C8H9NS (P-1)
functional: SCC-DFTB+LJ (tight binding)
computed band gap: 2.37 eV

ordered Ga0.75Al0.25P0.5As0.5 (Fmm2)
functional: MS2
computed band gap: 1.56 eV

Mo3WNb3 (Fmm2)
functional: GGA-PBEsol
mean atomic volume: 16.2 Å^3/atom

CuAu-ordered In0.5Ga0.5P (P-4m2)
functional: GGA-PBEsol
remark: doubtful
static dielectric constant ε_0: 14.0

β-USi2 (P6/mmm), +1% biaxial strain in the (10-10) plane
functional: HSE06
mean atomic volume: 18.4 Å^3/atom
experiment: unstrained USi2 (P6/mmm): volume 20.08 Å³/atom (diffraction)

K4Au2PBi (Amm2), +2% uniaxial strain along [100], other dimensions held
functional: LAK
electron effective mass m*: 0.46 m_0

Ni2PtFeSi5 (Imm2)
functional: r²SCAN
remark: doubtful
E_form: -0.27 eV per atom

C6H12N3OP (R3m)
functional: rVV10
hole conductivity effective mass (directional harmonic mean): 2.010 m_0

In3Ba7O2 (Cmmm)
functional: SevenNet-l3i5 (machine-learned potential)
G_VRH: 11.41 GPa
E_VRH: 30.01 GPa
ν_VRH: 0.315
polycrystalline longitudinal sound velocity: 2.807 km s⁻¹
speed of sound (shear waves, polycrystal): 1.460 km s⁻¹
Debye characteristic temperature from elastic data: 149.3 K

Cu5NiMo (Cm), lattice parameters set to CoNiCu5 values
functional: GGA-PBEsol
density of states N(E) averaged over approximately E_F ± 0.2 eV: 0.683 states/eV per atom

Sn4PdRhBa2 (Amm2)
functional: WC
density of states N(E) averaged over approximately E_F ± 0.2 eV: 0.462 states/eV per atom

Al4CuRh (C2/m)
functional: GGA-PBEsol
E_form: -0.41 eV per atom

PtFeBaO6 (P-31c), NSP calculation
functional: WC
remark: doubtful: it includes the strain energy of another functional's geometry
energy relative to the ferromagnetically initialized state: 422.3 meV per Fe atom

ordered Na0.25Li0.75TaO3 (Im-3)
functional: r²SCAN
computed band gap: 3.61 eV

RuB (P-6m2), ε_[11-20] = +0.8%, uniaxial
functional: OFR2
mean atomic volume: 10.1 Å^3/atom

Na4In4As3P (P1)
functional: HSE06
computed band gap: 0.77 eV

C14H18Au2Cl4N2 (C2/m), +1.5% equibiaxial strain in (001)
functional: r²SCAN+D3(BJ)
remark: doubtful
hole conductivity effective mass (directional harmonic mean): 1.638 m_0

Mg5SrP4 (P-3m1)
functional: GGA-PBEsol
hole conductivity effective mass (directional harmonic mean): 0.306 m_0

TlAgNa2F6 (R3), at a pressure of 5 GPa
functional: HSE06
volume change: -10.11 %

In5CoY (P4/mmm), +2.4% strain along [001], no Poisson relaxation
functional: PET-OMat-S (machine-learned potential)
strain energy: 4.520 meV/atom
σ_uniaxial (tensile > 0): 2.629 GPa

Pt3Mg5 (Cmmm)
functional: HSE12s
density of states N(E) averaged over approximately E_F ± 0.2 eV: 0.259 states/eV per atom

Cr4N (Pm-3m)
functional: LDA
remark: doubtful: it includes the strain energy of another functional's geometry
E_form: -0.24 eV per atom

In3AgAu3Pd2 (P-62m)
functional: LDA
remark: doubtful: it includes the strain energy of another functional's geometry
E_form: -0.21 eV per atom

ordered Mg0.25Cd0.25Zn0.25Hg0.25S (I-4)
functional: r²SCAN
mean atomic volume: 23.2 Å^3/atom

Mn16GaGe (C2/m)
functional: HSE06
computed band gap: 0.00 eV

Pd2ZrMg (Fm-3m)
functional: TM
mean atomic volume: 17.1 Å^3/atom

PbAg2GeO4 (I222), at 8 GPa
functional: mTASK
electron effective mass m*: 0.68 m_0

ZnSc3AsTe4 (P1)
functional: GGA-PBEsol
remark: doubtful
hole conductivity effective mass (directional harmonic mean): 2.158 m_0

NiCo3Ir (Imm2)
functional: PET-OMat-S (machine-learned potential)
bulk modulus K: 155 GPa

H-type La2Si2O7, ε_[010] = +1.6%, uniaxial
functional: MACE-MPA-0 (machine-learned potential)
mean atomic volume: 13.8 Å^3/atom
experiment: unstrained La2Si2O7 (P-1): volume 13.17 Å³/atom (diffraction)

Ti3Te4 (R-3m)
functional: r²SCAN+rVV10
density of states N(E) averaged over approximately E_F ± 0.2 eV: 0.811 states/eV per atom

Al2Cu3Ni2Nb (P3m1)
functional: PET-OMat-S (machine-learned potential)
E_form: -0.18 eV per atom